{"formula": "W2CoRuCu3Ni", "sg": "C2/m", "xc": "AM05", "DOS within ~0.4 eV of EF [states/eV per atom]": 1.063, "spin polarization near the Fermi level [%]": 7.09, "largest atomic spin magnetic moment [Bohr magnetons]": 0.649}
{"formula": "famatinite Cu3SbS4", "case": "Au_Sb, 1/4 substitution", "xc": "DFT-HSE06", "DOS within ~0.4 eV of EF [states/eV per atom]": 0.184}
{"formula": "Pd6BC", "sg": "P312", "xc": "TM", "DOS within ~0.4 eV of EF [states/eV per atom]": 0.415, "mixing energy relative to Pd3B and Pd3C in the P6322 structure [meV/atom]": -0.073}
{"formula": "RhCoCuAl3", "sg": "C2, monoclinic", "case": "Au_Rh, 1/4 substitution", "xc": "vdW-DF-cx", "DOS within ~0.4 eV of EF [states/eV per atom]": 0.435}
{"formula": "ScCu2Si", "sg": "Cmcm", "case": "Sn substituting for Si, 1 in 8", "xc": "DFT-r2SCAN", "DOS within ~0.4 eV of EF [states/eV per atom]": 0.410}
{"formula": "copper germanium sulphide (Cu2GeS3)", "sg": "Imm2, orthorhombic", "case": "Mn_Ge, 1/5 substitution", "xc": "r2SCAN+rVV10", "DOS within ~0.4 eV of EF [states/eV per atom]": 0.274, "spin polarization near the Fermi level [%]": 28.20, "net spin magnetic moment per cell [Bohr magnetons]": 3.717, "largest atomic spin magnetic moment [Bohr magnetons]": 3.996}
{"formula": "La3Ni3Ge2", "sg": "Cmcm, orthorhombic", "xc": "DFT-r2SCAN", "DOS within ~0.4 eV of EF [states/eV per atom]": 0.754}
{"formula": "VPtSSe3", "sg": "Cm", "xc": "rVV10", "DOS within ~0.4 eV of EF [states/eV per atom]": 0.454, "spin polarization near the Fermi level [%]": 53.50, "largest atomic spin magnetic moment [Bohr magnetons]": 1.042}
{"formula": "Nb5B2As", "sg": "Fmmm, orthorhombic", "xc": "DFT-r2SCAN", "DOS within ~0.4 eV of EF [states/eV per atom]": 0.277}
{"formula": "Sr3Zn11", "sg": "C2/m, monoclinic", "case": "O_i^0, periodic cell with 28 atoms", "xc": "DFT-PBEsol", "DOS within ~0.4 eV of EF [states/eV per atom]": 0.361}
{"formula": "Au14AgAl", "sg": "P4/mmm, tetragonal", "case": "V_Au^0 (site 4 of 5), periodic cell with 32 atoms", "xc": "MS2", "DOS within ~0.4 eV of EF [states/eV per atom]": 0.306}
{"formula": "Au4InBiSb2", "sg": "I4/mmm, tetragonal", "case": "Pb_Bi, 1/4 substitution", "xc": "r2SCAN+SOC", "DOS within ~0.4 eV of EF [states/eV per atom]": 0.450}
{"formula": "BaCa3Pd", "sg": "Pm-3m", "case": "Cd substituting for Pd, 1 in 8", "xc": "DFT-r2SCAN", "DOS within ~0.4 eV of EF [states/eV per atom]": 0.875}
{"formula": "MgNbGa2", "sg": "P4/mmm, tetragonal", "case": "V_Mg^0, periodic cell with 32 atoms", "xc": "DFT-HSE06", "DOS within ~0.4 eV of EF [states/eV per atom]": 0.341}
{"formula": "Ti2Mo2S7Te", "sg": "P3m1", "case": "Bi substituting for Ti (3-fold site), 1 in 8", "xc": "DFT (LDA)", "DOS within ~0.4 eV of EF [states/eV per atom]": 0.372, "largest atomic spin magnetic moment [Bohr magnetons]": 0.000}
{"formula": "HfCoNiSi3", "sg": "R3m, rhombohedral", "case": "V_Si^0 (next to 3 Co and 1 Ni), periodic cell with 24 atoms", "xc": "DFT-PBEsol", "DOS within ~0.4 eV of EF [states/eV per atom]": 0.524}
{"formula": "TiAuZnGa", "sg": "Pmmm, orthorhombic", "case": "V_Au^0, periodic cell with 32 atoms", "xc": "DFT-PBEsol", "DOS within ~0.4 eV of EF [states/eV per atom]": 0.642}
{"formula": "MgScPt", "sg": "P31m, trigonal", "case": "Pd_Pt (next to 6 Mg and 3 Sc), 1/18 substitution", "xc": "DFT (LDA)", "DOS within ~0.4 eV of EF [states/eV per atom]": 0.791}
{"formula": "LuAg2O4", "sg": "I4_1/a, tetragonal", "xc": "DFT-PBEsol", "DOS within ~0.4 eV of EF [states/eV per atom]": 0.524}
{"formula": "WTi3O8", "sg": "Pmm2", "xc": "r2SCAN+rVV10", "DOS within ~0.4 eV of EF [states/eV per atom]": 0.352, "spin polarization near the Fermi level [%]": 37.70, "largest atomic spin magnetic moment [Bohr magnetons]": 0.535}
{"formula": "NbMoCo5Al", "sg": "Amm2, orthorhombic", "xc": "AM05", "DOS within ~0.4 eV of EF [states/eV per atom]": 0.895}
{"formula": "Mn3Sn", "sg": "P6_3/mmc, hexagonal", "xc": "DFT-PBEsol", "DOS within ~0.4 eV of EF [states/eV per atom]": 1.249, "spin polarization near the Fermi level [%]": 31.88, "largest atomic spin magnetic moment [Bohr magnetons]": 1.647, "experiment": "ordered moment 3 μB (for Mn, by neutron diffraction)"}
{"formula": "WRh6Sn", "sg": "P4/mmm, tetragonal", "case": "Ta_W, 1/4 substitution", "xc": "DFT-PBEsol", "DOS within ~0.4 eV of EF [states/eV per atom]": 0.711}
{"formula": "Nb3AsTe3", "sg": "P6_3/m, hexagonal", "case": "Sn_As, 1/6 substitution", "xc": "r2SCAN+SOC", "DOS within ~0.4 eV of EF [states/eV per atom]": 0.417}